First-principles data

We ran PET-OMat-S (machine-learned potential) on RuCs$_2$ClBr$_5$ (I4mm) (remark: without LO-TO splitting) and found that its highest Γ-point phonon frequency is 282 cm-1. When AuLaSeTe (R-3m) is calculated with DFT (r2SCAN), the heat of formation is -1.3 eV per atom. We ran DFT-PBEsol on Ti$_2$MgSrN$_4$ (P4mm) and found that its heat of formation is -1.3 eV per atom. When ordered Pb$_2$CdS$_{1.5}$Se$_{1.5}$ (C2/m) (uniaxial strain ∥ [010]: +0.75%) is calculated with PET-OMat-S (machine-learned potential), the energy relative to the unstrained structure is 0.274 meV atom⁻¹ and the uniaxial stress (+ tensile, − compressive) is 0.448 GPa. When MnCrCaP$_2$ (I-4m2) (+1.5% equibiaxial strain in (100)) is calculated with PBEsol+DMFT, the largest lasting magnetic moment of any d shell in the paramagnetic regime is 1.595 μB and the maximum short-time (τ = 0) d-shell moment is 2.393 μB. When RuScMg (P-62m) is calculated with DFT-PBEsol, the elastic constant C$_{44}$ is 43.49 GPa, the ν$_{VRH}$ is 0.363, the speed of sound (longitudinal, polycrystalline) is 5.168 km/s, the polycrystalline transverse sound velocity is 2.397 km/s and the θ$_D$^el is 310.2 K. When L12 Ir$_3$Nb is calculated with optB88-vdW, the lowest q = 0 optical phonon frequency ν$_{opt}$ (minus sign if imaginary) is 128.9 cm-1. We ran DFT-PBEsol on ordered Mg$_{0.5}$Hg$_{0.5}$O (C2/c) and found that its polycrystalline transverse sound velocity is 2.213 km/s and its θ$_D$^el is 313.8 K. We ran DFT-PBEsol on GaAg$_2$BTe$_2$Se$_2$ (C2) and found that its average nearest-neighbor distance for selenium atoms is 2.069 angstrom and its average nearest-neighbor distance for tellurium atoms is 2.275 angstrom. We ran MS2 on Ga$_5$CoY (P4/mmm) and found that its calculated energy gap is 0.0 eV. As measured, it has a band gap of 0 eV (a metal, no gap). When WC-type TaN is calculated with MS-B86bl, the calculated energy gap is 0.0 eV. In the lab, TaN (ε, hexagonal B35) shows a band gap of 0 eV (a metal, no gap). We ran SG4 on AlPt$_4$ (I4/m) and found that its average volume per atom is 15 Å³/atom.